Simulation summary

* ordered Ge2.5Si0.5N4 in I-4, tetragonal: PET-OMat-S (machine-learned potential) Hill shear modulus 107.4 GPa, modulus of elasticity (Hill average) 271.8 GPa, C11 280.7 GPa, C12 151.5 GPa, C13 148.8 GPa, C33 280.6 GPa
* ordered Hf0.25Ti0.75O2 in P2/m, monoclinic: LDA volume 10.6 Å³/atom
* YScInN3 in Cm: r2SCAN lattice parameter a 17.19 Å, lattice parameter b 3.328 Å, c-axis length 5.770 Å, mass density 6.197 g/cc, avg. NN distance rNN 2.291 Å, cell angle beta (conventional cell) 109.3 deg
* α-silicon nitride, biaxial ε∥ = -0.75%, (0001) plane: GFN1-xTB (tight binding) (remark: doubtful) hole effective mass (harmonic mean over directions) 2.521 mₑ
* O8Ti3V in C222, orthorhombic, -3% [100] uniaxial strain: r2SCAN (remark: doubtful) average DOS within approximately ±0.4 eV of the Fermi level 0.148 states/eV per atom, spin polarization near the Fermi level 95.41 %
* beryllium oxide in P42/mnm, tetragonal, biaxial ε∥ = +1%, (001) plane: GW (G₀W₀@PBE) theoretical Eg 9.80 eV; vs lab value: unstrained BeO (wurtzite, P63mc): band gap 10.5 eV (approximate value)
* AuCuI2 in P3m1, trigonal: PBE (remark: without LO-TO splitting) highest-frequency Γ mode without LO–TO splitting 136 cm⁻¹
* Si4TaTi3 in Pmmm, orthorhombic: PET-OMAD-S (machine-learned potential) (remark: without LO-TO splitting) highest-frequency Γ mode without LO–TO splitting 394 cm⁻¹
* ordered Ge0.125Si0.875 in I-42m, tetragonal: HSE06@PBE theoretical Eg 1.04 eV
* KGdCr2O6 in P4/mmm: PET-OMat-S (machine-learned potential) incompressibility 155 GPa
* PtNiGeSi in Pm, +2% biaxial strain in the (100) plane: PBE volume 15.0 Å³/atom
* sphalerite zinc selenide: r2SCAN (remark: without LO-TO splitting) highest-frequency Γ mode without LO–TO splitting 204 cm⁻¹; vs lab value: highest zone-centre phonon 207 cm⁻¹ (zincblende, Raman scattering)
* Re2S3Te in P3m1: PET-OMat-S (machine-learned potential) (remark: doubtful: it includes the strain energy of another functional's geometry) E_f -0.13 eV/atom
* KLaPt2Sb2 in Pmm2, orthorhombic, biaxial ε∥ = -1.5%, (001) plane: PBEsol average DOS within approximately ±0.2 eV of the Fermi level 0.559 states/eV per atom
* platinum disulfide in P-3m1, trigonal: optB88-vdW (remark: doubtful: it relaxed to a cell whose proportions differ from the given one's by over 8%) incompressibility 50 GPa
* BaFPZn in P4/nmm, tetragonal: SevenNet-0 (machine-learned potential) volume 21.2 Å³/atom; vs lab value: volume 20.42 Å³/atom (293 K, diffraction)
* Ag2CoCu5 in P3m1, trigonal: WC average DOS within approximately ±0.2 eV of the Fermi level 0.486 states/eV per atom, spin polarization near the Fermi level -38.56 %, largest on-site spin moment 1.671 μ_B
* WRuN2 in Cc: r2SCAN volume 10.6 Å³/atom
* Ba2TiSnO6 in Fm-3m, +2.4% biaxial strain in the (001) plane, other dimensions held: PBEsol (remark: without LO-TO splitting) highest-frequency Γ mode without LO–TO splitting 699 cm⁻¹
* CdPTe3 in C2/m, monoclinic, -2.25% [100] uniaxial strain: PET-OMAD-S+D3(BJ) (machine-learned potential) strain-induced change in total energy 2.501 meV per atom, uniaxial stress σ (positive in tension) -1.273 GPa
* Li2ClBr in P3m1: r2SCAN theoretical Eg^dir 5.773 eV
* B2O6ZnZr in R-3, rhombohedral: MACE-MPA-0 (machine-learned potential) Hill shear modulus 61.04 GPa, modulus of elasticity (Hill average) 159.3 GPa, C11 288.1 GPa, C12 114.7 GPa, C13 80.52 GPa, C33 162.4 GPa
* ordered In0.75Ga0.25Sb0.25As0.75 in R3m, rhombohedral, biaxial ε∥ = -0.5%, (0001) plane: LDA strain-induced change in total energy 0.541 meV per atom, direction-averaged in-plane stress σip (positive for tension) -0.631 GPa
* WMoSe4 in P-6m2, +2.25% biaxial strain in the (0001) plane, other dimensions held: GFN1-xTB (tight binding) min. optical phonon freq. at Γ (imag. as negative) 15.67 cm⁻¹